compound, symmetry, functional, r2SCAN volume at 300 K including vibrational effects [Å3/atom], measured
TaNi4Al3, Im-3m, "r2SCAN, at 300 K with vibrations", 12.71, -
delta′-NbN, P63/mmc, "r2SCAN, at 300 K with vibrations", 10.74, volume = 10.55 Å³/atom (diffraction)
FeCo, "Fd-3m, No. 227", "r2SCAN, at 300 K with vibrations", 11.46, FeCo (Pm-3m): volume = 11.66 Å³/atom (diffraction)
Ni2ZnSi2, "P-3m1, No. 164", "r2SCAN, at 300 K with vibrations", 12.62, -
ScTi3N4, Cmmm, "r2SCAN, at 300 K with vibrations", 9.99, -
MgCoNi, "Amm2, No. 38", "r2SCAN, at 300 K with vibrations", 13.20, -
Mg2NiIn8, P4/mmm, "r2SCAN, at 300 K with vibrations", 23.40, -
ZrTi3N4, "Cmmm, No. 65", "r2SCAN, at 300 K with vibrations", 10.27, -